Computed values

Ga8Te4SeS3 [Pm, No. 6], neutral Ga vacancy (site 7 of 8), calculated in a cell of 32 atoms by HSE06+D3(BJ) (remark: doubtful) → theoretical width of the largest electronic gap close to EF 0.901 eV
CuAlCl4 [I-4], Ge substituting for Al, 1 in 5 by r²SCAN0 → theoretical width of the largest electronic gap close to EF 2.464 eV, theoretical HOMO-LUMO gap 2.157 eV, net spin magnetisation per cell 1 Bohr magnetons, maximum spin magnetic moment on a single atom 0.230 Bohr magnetons [experiment: undoped CuAlCl4 (P-42c): optical gap 4.3 eV (powder, diffuse reflectance edge)]
Fr2PdSe2 [Immm, No. 71], neutral Pd self-interstitial, calculated in a cell of 40 atoms by HISS → theoretical width of the largest electronic gap close to EF 1.964 eV, theoretical HOMO-LUMO gap 1.964 eV
CaWO4 [C2/c, No. 15], Se-for-O substitution, 1 in every 16 substituted by HLE16 → theoretical width of the largest electronic gap close to EF 2.304 eV, theoretical HOMO-LUMO gap 2.304 eV
Rb2Na2ThO4 [C2/m, No. 12] by GGA-PBEsol → theoretical width of the largest electronic gap close to EF 1.981 eV, theoretical HOMO-LUMO gap 1.981 eV
cubic ScF3, Cl-for-F substitution, 1 in every 24 substituted by HSE → theoretical width of the largest electronic gap close to EF 6.766 eV, theoretical HOMO-LUMO gap 6.766 eV
CaB2C2 [I4/mcm] by HSE → theoretical width of the largest electronic gap close to EF 1.002 eV, theoretical HOMO-LUMO gap 1.002 eV
CsInBr2 [C2/c, No. 15], neutral Br vacancy, calculated in a cell of 32 atoms by HSE → theoretical width of the largest electronic gap close to EF 1.694 eV, theoretical HOMO-LUMO gap 1.111 eV, net spin magnetisation per cell 1 Bohr magnetons, maximum spin magnetic moment on a single atom 0.130 Bohr magnetons
CsLaCdTe3 [Cmcm], Se substituting for Te (4-fold site), 1 in 18 by B1WC → theoretical width of the largest electronic gap close to EF 2.534 eV, theoretical HOMO-LUMO gap 2.534 eV
SnSi5 [P1, No. 1], Ga-for-Si substitution (site 8 of 10), 1 in every 30 substituted by HSE (remark: doubtful: the k-mesh, or the interpolation on it, may be too coarse) → theoretical width of the largest electronic gap close to EF 0.623 eV
Y2Sc3In3N8 [C2/m] by LDA → theoretical width of the largest electronic gap close to EF 1.254 eV, theoretical HOMO-LUMO gap 1.254 eV
Ni2SiO4 [Fd-3m, No. 227], Te-for-Ni substitution, 1 in every 8 substituted by RS-DDH → theoretical width of the largest electronic gap close to EF 1.833 eV, theoretical HOMO-LUMO gap 1.833 eV, net spin magnetisation per cell 14 Bohr magnetons, maximum spin magnetic moment on a single atom 1.710 Bohr magnetons
GeSb2Te4 [R3m, No. 160] by MN15 (remark: doubtful) → theoretical width of the largest electronic gap close to EF 1.419 eV, theoretical HOMO-LUMO gap 1.419 eV
wurtzite InP [P63mc], Ni substituting for In, 1 in 18 by DD-r²SCANH → theoretical width of the largest electronic gap close to EF 0.493 eV [experiment: InP (P63mc): band gap 1.42 eV (nanostructure, 300 K, photoluminescence)]
BaScAuS3 [Cmcm, No. 63], neutral S vacancy (3-fold site), calculated in a cell of 36 atoms by GW (G0W0@r²SCAN) → theoretical width of the largest electronic gap close to EF 2.291 eV, theoretical HOMO-LUMO gap 2.291 eV
B6P2AsSb3 [P3m1, No. 156], neutral B-on-Sb antisite (site 2 of 3), calculated in a cell of 48 atoms by HSE → theoretical width of the largest electronic gap close to EF 0.352 eV, theoretical HOMO-LUMO gap 0.000 eV